Simulation summary

According to HSE06 hybrid DFT, LuBiO3 (R-3) has a calculated minimum direct band gap of 3.695 eV.
At the evGW0@r²SCAN level, Ga12Ru3Fe (Amm2, No. 38) (+1.2% (001) biaxial strain) shows a calculated minimum direct band gap of 0.444 eV.
According to DFT-LDA, Mg2NF (I41/amd) (at 10 GPa) has a calculated minimum direct band gap of 2.634 eV.
At the WC level, ZnSiO3 ilmenite shows a calculated minimum direct band gap of 4.120 eV.
At the B3LYP level, SeOF2 (P1) (at 1 GPa) shows a calculated minimum direct band gap of 5.573 eV.
In experiments on unstrained ZrO2 (monoclinic, P21/c), the smallest direct gap is 5.3 eV (electron energy loss spectroscopy). At the HSE06 hybrid DFT level, monoclinic ZrO2 (-1.2% axial strain in the [010] direction) shows a calculated minimum direct band gap of 5.323 eV.
As measured, GaLaO3 (orthorhombic perovskite, Pnma) has a band gap of 4.4 eV. According to MS2, rhombohedral GaLaO3 has a calculated minimum direct band gap of 4.064 eV.
At the HSE06 hybrid DFT level, KLaPbSeTe2 (Cmcm, No. 63) shows a calculated minimum direct band gap of 1.528 eV.
According to HSE06 hybrid DFT, SrZrN2 (R-3m) has a calculated minimum direct band gap of 1.715 eV.
According to r2SCAN meta-GGA, BeCN2 (I-4m2, No. 119) (+4.5% (001) biaxial strain) has a calculated minimum direct band gap of 4.668 eV.
At the r2SCAN meta-GGA level, RbCsGe2F6 (Pm, No. 6) shows a calculated minimum direct band gap of 4.121 eV.
At the AM05 level, AlInB2As4 (Pmm2, No. 25) (at the lattice parameters of InAlB2P4) shows a calculated minimum direct band gap of 0.293 eV.
At the r2SCAN meta-GGA level, GaBNP (P3m1, No. 156) (at a pressure of 4 GPa) shows a calculated minimum direct band gap of 0.838 eV.
According to HSE06 hybrid DFT, CaMgRa2Se4 (P2/m, No. 10) (at the lattice parameters of Ba2MgCaSe4) has a calculated minimum direct band gap of 2.606 eV.
According to HSE12s, AlGa2ScN4 (Pmm2, No. 25) (+3% [100] uniaxial strain, lateral dimensions fixed) has a calculated minimum direct band gap of 4.002 eV.
According to HSE06 hybrid DFT, ZnHgSe2 (Pmc2_1, No. 26) has a calculated minimum direct band gap of 0.953 eV.